First-principles data

## Al6As2PSb3 [Cm], under +2.25% shear between [100] and [010]
PBEsol results
mean electron mass: 0.12 m_e

## As2AlB3N6 [P3m1]
LDA results
energy of formation: -0.42 eV/atom

## HfSi [Cmmm], at the lattice parameters of TiSi
PBE results
remark: doubtful
density of states within about 0.2 eV of the Fermi level: 0.325 states/eV per atom

## TaSbO5 [I4mm]
LDA+U results
mean electron mass: 0.94 m_e

## kyanite (Al2SiO5), at p = 1.5 GPa
PBEsol results
mean electron mass: 0.41 m_e

## Mo2ReS5Se, sheet, +1.6% biaxial strain in its plane
r²SCAN results
remark: doubtful
work function: 4.29 eV

## wurtzite ZnTe
PBEsol results
density: 5.732 g/cm³
mean distance to the nearest neighbour: 2.627 Å
lattice constant a: 4.280 Å
lattice constant c: 7.046 Å
mean distance from the Zn site to its 4 nearest neighbours: 2.628 Å
observed: a = 4.31, c = 7.09 Å (wurtzite, 298 K); ZnTe (cubic, F-43m): density = 5.636 g/cm³ (single crystal, 298 K)

## InAg4Y [F-43m]
vdW-DF results
remark: doubtful
density of states within about 0.2 eV of the Fermi level: 0.074 states/eV per atom

## GaInPSb [Pmm2], (100) biaxial strain, ε∥ = +2.4%, ε⊥ = 0
PBEsol results
energy relative to the unstrained cell: 12.86 meV/atom
mean in-plane stress, positive in tension: 3.100 GPa

## TiTaAl4 [Amm2]
r²SCAN results
energy of formation: -0.38 eV/atom

## rocksalt HfC, under biaxial strain of +2% in the (001) plane
RPBE results
density of states within about 0.2 eV of the Fermi level: 0.140 states/eV per atom
energy relative to the unstrained cell: 16.13 meV/atom
mean in-plane stress, positive in tension: 9.751 GPa

## VSnS4, sheet, +0.75% biaxial strain in its plane
PBE results
work function: 6.11 eV

## Ge2SeTe [R-3m]
HSE06@PBE results
computed band gap: 0.45 eV

## Zn3Cd2S4Se [R3m]
PET-OMAD-S (machine-learned potential) results
energy of formation: -0.70 eV/atom

## MnS [R-3m]
revTPSS results
largest spin moment on one atom: 4.170 μB
observed: MnS (α, Fm-3m): ordered moment = 5 μB (for Mn, low temperature, neutron diffraction)

## h-MgO [P63/mmc], at 12 GPa
PBEsol results
remark: without LO-TO splitting
top optical phonon: 593 cm-1
observed: MgO (rocksalt, Fm-3m) at ambient pressure: highest zone-centre phonon = 396 cm⁻¹ (single crystal, 300 K, infrared spectroscopic ellipsometry)

## ZrO2 [Pca21]
r²SCAN results
remark: doubtful: it includes the strain energy of another functional's geometry
energy relative to the fluorite structure: -38.19 meV/atom

## TiTaHf2N4 [Cmmm]
PET-OMat-S (machine-learned potential) results
bulk modulus: 279 GPa

## SnSiO4 [Cmmm], ε_[001] = +1%, uniaxial
PET-OMat-S (machine-learned potential) results
volume: 10.3 Å³/atom

## PbCaNb2O6 [P4/mmm]
PBE results
remark: doubtful: it includes the strain energy of another functional's geometry
energy of formation: -2.34 eV/atom

## Ag6O2ClBr [P4/mmm]
PBE results
density: 7.002 g/cm³
mean distance to the nearest neighbour: 2.453 Å
lattice constant a: 4.554 Å
lattice constant c: 9.088 Å
mean distance from the Ag site to its 2 nearest neighbours: 2.276 Å

## InScYN3 [Cmmm]
WC results
remark: doubtful: it includes the strain energy of another functional's geometry
energy relative to the I4mm order: 14.48 meV/atom

## AlGa3In2N6 [Cm], under biaxial strain of +3% in the (001) plane
HSE06@PBE results
computed band gap: 2.02 eV

## HfZrPbSrO6 [Pm]
PBE results
density: 7.514 g/cm³
mean distance to the nearest neighbour: 2.161 Å
lattice constant a: 4.221 Å
lattice constant b: 4.150 Å
lattice constant c: 8.332 Å
β of the conventional cell: 90.06 °